AgCuHgGeSe4 in I-4, temperature: 300 / Boltzmann equation in r2SCAN+rVV10 (remark: without scattering by electrons) / r²SCAN+rVV10 κ<sub>l</sub>,avg at T = 300 K: 0.41 W/(m K) / lowest principal lattice thermal conductivity at 300 K from the phonon Boltzmann equation with r2SCAN force constants: 0.35 W/(m K) / ratio of largest to smallest principal lattice thermal conductivity at 300 K from the phonon Boltzmann equation at the r²SCAN level: 1.27
ScSbS<sub>3</sub> in Pnma, #62, temperature: 300 / Boltzmann equation in r2SCAN+rVV10 / r²SCAN+rVV10 κ<sub>l</sub>,avg at T = 300 K: 2.63 W/(m K) / lowest principal lattice thermal conductivity at 300 K from the phonon Boltzmann equation with r2SCAN force constants: 1.12 W/(m K) / ratio of largest to smallest principal lattice thermal conductivity at 300 K from the phonon Boltzmann equation at the r²SCAN level: 4.72 / ⟨Γ/ω⟩ (phonon BTE, r2SCAN, 300 K): 2.25 % / relative coherence contribution to the lattice thermal conductivity at 300 K (BTE, r2SCAN): 7.85 %
CuHg2AlTe4 in I-4, temperature: 300 / Boltzmann equation in r2SCAN+rVV10 / r²SCAN+rVV10 κ<sub>l</sub>,avg at T = 300 K: 1.18 W/(m K) / lowest principal lattice thermal conductivity at 300 K from the phonon Boltzmann equation with r2SCAN force constants: 1.14 W/(m K) / ratio of largest to smallest principal lattice thermal conductivity at 300 K from the phonon Boltzmann equation at the r²SCAN level: 1.10 / ⟨Γ/ω⟩ (phonon BTE, r2SCAN, 300 K): 4.20 % / relative coherence contribution to the lattice thermal conductivity at 300 K (BTE, r2SCAN): 5.82 %
ScTe<sub>2</sub> in P-3m1, #164, temperature: 300 / Boltzmann equation in r2SCAN+rVV10 (remark: without scattering by electrons; metallic, and in good metals electrons carry most of the heat; the lattice part leaves out scattering by electrons, so may be too high) / r²SCAN+rVV10 κ<sub>l</sub>,avg at T = 300 K: 4.93 W/(m K) / lowest principal lattice thermal conductivity at 300 K from the phonon Boltzmann equation with r2SCAN force constants: 1.46 W/(m K) / ratio of largest to smallest principal lattice thermal conductivity at 300 K from the phonon Boltzmann equation at the r²SCAN level: 4.55
Zn<sub>3</sub>MgS<sub>4</sub> in I-42m, #121, temperature: 300 / Boltzmann equation in r2SCAN+rVV10 / r²SCAN+rVV10 κ<sub>l</sub>,avg at T = 300 K: 19.7 W/(m K) / lowest principal lattice thermal conductivity at 300 K from the phonon Boltzmann equation with r2SCAN force constants: 19.59 W/(m K) / ratio of largest to smallest principal lattice thermal conductivity at 300 K from the phonon Boltzmann equation at the r²SCAN level: 1.01 / ⟨Γ/ω⟩ (phonon BTE, r2SCAN, 300 K): 1.38 % / relative coherence contribution to the lattice thermal conductivity at 300 K (BTE, r2SCAN): 0.80 %
Mg<sub>2</sub>Rb<sub>2</sub>Te<sub>3</sub> in Pnma, #62, temperature: 300 / Boltzmann equation in r2SCAN+rVV10 / r²SCAN+rVV10 κ<sub>l</sub>,avg at T = 300 K: 0.484 W/(m K) / lowest principal lattice thermal conductivity at 300 K from the phonon Boltzmann equation with r2SCAN force constants: 0.40 W/(m K) / ratio of largest to smallest principal lattice thermal conductivity at 300 K from the phonon Boltzmann equation at the r²SCAN level: 1.40 / ⟨Γ/ω⟩ (phonon BTE, r2SCAN, 300 K): 5.26 % / relative coherence contribution to the lattice thermal conductivity at 300 K (BTE, r2SCAN): 29.83 %
InGeTe<sub>3</sub> in R-3, #148, temperature: 300 / Boltzmann equation in r2SCAN+rVV10 / r²SCAN+rVV10 κ<sub>l</sub>,avg at T = 300 K: 1.78 W/(m K) / lowest principal lattice thermal conductivity at 300 K from the phonon Boltzmann equation with r2SCAN force constants: 0.72 W/(m K) / ratio of largest to smallest principal lattice thermal conductivity at 300 K from the phonon Boltzmann equation at the r²SCAN level: 3.21 / ⟨Γ/ω⟩ (phonon BTE, r2SCAN, 300 K): 2.64 % / relative coherence contribution to the lattice thermal conductivity at 300 K (BTE, r2SCAN): 5.66 %; vs experiment: thermal conductivity 1.083 W/(m K) (polycrystal, 300 K, less the electrons' part, total conductivity less the Wiedemann-Franz electronic part)
CrLiBr<sub>4</sub> in P2/c, #13, temperature: 300 / Boltzmann equation in r2SCAN+rVV10 (remark: without scattering by spins) / r²SCAN+rVV10 κ<sub>l</sub>,avg at T = 300 K: 2.15 W/(m K) / lowest principal lattice thermal conductivity at 300 K from the phonon Boltzmann equation with r2SCAN force constants: 0.71 W/(m K) / ratio of largest to smallest principal lattice thermal conductivity at 300 K from the phonon Boltzmann equation at the r²SCAN level: 5.13
CrAlMgS<sub>4</sub> in Pnma, #62, temperature: 300 / Boltzmann equation in r2SCAN+rVV10 (remark: without scattering by spins) / r²SCAN+rVV10 κ<sub>l</sub>,avg at T = 300 K: 8.11 W/(m K) / lowest principal lattice thermal conductivity at 300 K from the phonon Boltzmann equation with r2SCAN force constants: 5.25 W/(m K) / ratio of largest to smallest principal lattice thermal conductivity at 300 K from the phonon Boltzmann equation at the r²SCAN level: 1.88
ZnCu<sub>2</sub>GeTe<sub>4</sub> in I-42m, #121, temperature: 300 / Boltzmann equation in r2SCAN+rVV10 (remark: without scattering by electrons) / r²SCAN+rVV10 κ<sub>l</sub>,avg at T = 300 K: 10.79 W/(m K) / lowest principal lattice thermal conductivity at 300 K from the phonon Boltzmann equation with r2SCAN force constants: 9.75 W/(m K) / ratio of largest to smallest principal lattice thermal conductivity at 300 K from the phonon Boltzmann equation at the r²SCAN level: 1.16; vs experiment: thermal conductivity 3.8 W/(m K) (295 K, less the electrons' part, room-temperature lattice conductivity)
HgMgSe<sub>2</sub> in I-42d, #122, temperature: 300 / Boltzmann equation in r2SCAN+rVV10 / r²SCAN+rVV10 κ<sub>l</sub>,avg at T = 300 K: 0.642 W/(m K) / lowest principal lattice thermal conductivity at 300 K from the phonon Boltzmann equation with r2SCAN force constants: 0.60 W/(m K) / ratio of largest to smallest principal lattice thermal conductivity at 300 K from the phonon Boltzmann equation at the r²SCAN level: 1.20 / ⟨Γ/ω⟩ (phonon BTE, r2SCAN, 300 K): 5.96 % / relative coherence contribution to the lattice thermal conductivity at 300 K (BTE, r2SCAN): 18.51 %
AlGaSb<sub>2</sub> in I-42d, #122, temperature: 300 / Boltzmann equation in r2SCAN+rVV10 / r²SCAN+rVV10 κ<sub>l</sub>,avg at T = 300 K: 42.11 W/(m K) / lowest principal lattice thermal conductivity at 300 K from the phonon Boltzmann equation with r2SCAN force constants: 40.07 W/(m K) / ratio of largest to smallest principal lattice thermal conductivity at 300 K from the phonon Boltzmann equation at the r²SCAN level: 1.08 / ⟨Γ/ω⟩ (phonon BTE, r2SCAN, 300 K): 0.43 % / relative coherence contribution to the lattice thermal conductivity at 300 K (BTE, r2SCAN): 0.36 %
Cd2ZnSe2S in Imm2, temperature: 300 / Boltzmann equation in r2SCAN+rVV10 / r²SCAN+rVV10 κ<sub>l</sub>,avg at T = 300 K: 5.73 W/(m K) / lowest principal lattice thermal conductivity at 300 K from the phonon Boltzmann equation with r2SCAN force constants: 5.28 W/(m K) / ratio of largest to smallest principal lattice thermal conductivity at 300 K from the phonon Boltzmann equation at the r²SCAN level: 1.16 / ⟨Γ/ω⟩ (phonon BTE, r2SCAN, 300 K): 2.34 % / relative coherence contribution to the lattice thermal conductivity at 300 K (BTE, r2SCAN): 1.64 %
BeHg<sub>2</sub>Te<sub>3</sub> in Cc, #9, temperature: 300 / Boltzmann equation in r2SCAN+rVV10 / r²SCAN+rVV10 κ<sub>l</sub>,avg at T = 300 K: 0.658 W/(m K) / lowest principal lattice thermal conductivity at 300 K from the phonon Boltzmann equation with r2SCAN force constants: 0.59 W/(m K) / ratio of largest to smallest principal lattice thermal conductivity at 300 K from the phonon Boltzmann equation at the r²SCAN level: 1.24 / ⟨Γ/ω⟩ (phonon BTE, r2SCAN, 300 K): 5.09 % / relative coherence contribution to the lattice thermal conductivity at 300 K (BTE, r2SCAN): 14.88 %
MgAg<sub>2</sub>SiTe<sub>4</sub> in I-4, #82, temperature: 300 / Boltzmann equation in r2SCAN+rVV10 / r²SCAN+rVV10 κ<sub>l</sub>,avg at T = 300 K: 0.826 W/(m K) / lowest principal lattice thermal conductivity at 300 K from the phonon Boltzmann equation with r2SCAN force constants: 0.76 W/(m K) / ratio of largest to smallest principal lattice thermal conductivity at 300 K from the phonon Boltzmann equation at the r²SCAN level: 1.12 / ⟨Γ/ω⟩ (phonon BTE, r2SCAN, 300 K): 4.10 % / relative coherence contribution to the lattice thermal conductivity at 300 K (BTE, r2SCAN): 11.10 %
stannite CdCu<sub>2</sub>GeTe<sub>4</sub>, temperature: 300 / Boltzmann equation in r2SCAN+rVV10 / r²SCAN+rVV10 κ<sub>l</sub>,avg at T = 300 K: 5.14 W/(m K) / lowest principal lattice thermal conductivity at 300 K from the phonon Boltzmann equation with r2SCAN force constants: 4.37 W/(m K) / ratio of largest to smallest principal lattice thermal conductivity at 300 K from the phonon Boltzmann equation at the r²SCAN level: 1.27 / ⟨Γ/ω⟩ (phonon BTE, r2SCAN, 300 K): 1.67 % / relative coherence contribution to the lattice thermal conductivity at 300 K (BTE, r2SCAN): 1.62 %
HgMg<sub>2</sub>Te<sub>3</sub> in Imm2, #44, temperature: 300 / Boltzmann equation in r2SCAN+rVV10 / r²SCAN+rVV10 κ<sub>l</sub>,avg at T = 300 K: 1.7 W/(m K) / lowest principal lattice thermal conductivity at 300 K from the phonon Boltzmann equation with r2SCAN force constants: 1.43 W/(m K) / ratio of largest to smallest principal lattice thermal conductivity at 300 K from the phonon Boltzmann equation at the r²SCAN level: 1.41 / ⟨Γ/ω⟩ (phonon BTE, r2SCAN, 300 K): 3.00 % / relative coherence contribution to the lattice thermal conductivity at 300 K (BTE, r2SCAN): 4.00 %
cubic CdTe, temperature: 300 / Boltzmann equation in r2SCAN+rVV10 / r²SCAN+rVV10 κ<sub>l</sub>,avg at T = 300 K: 5.4 W/(m K) / lowest principal lattice thermal conductivity at 300 K from the phonon Boltzmann equation with r2SCAN force constants: 5.41 W/(m K) / ratio of largest to smallest principal lattice thermal conductivity at 300 K from the phonon Boltzmann equation at the r²SCAN level: 1.00 / ⟨Γ/ω⟩ (phonon BTE, r2SCAN, 300 K): 2.69 % / relative coherence contribution to the lattice thermal conductivity at 300 K (BTE, r2SCAN): 1.67 %; vs experiment: thermal conductivity 0.0628 W/(cm K) (zincblende, approximate)